Na$_{3}$WO$_{4}$Cl (space group P4/nmm, No. 129) by revTPSS => V/N 17.1 Å^3/atom [experiment: volume 16.83 Å³/atom (293 K, diffraction)]
potassium niobium oxide (KNb$_{3}$O$_{8}$) (space group Cmcm, No. 63), single point on the r2SCAN geometry by B3LYP => calculated E$_{g}$^dir 4.59 eV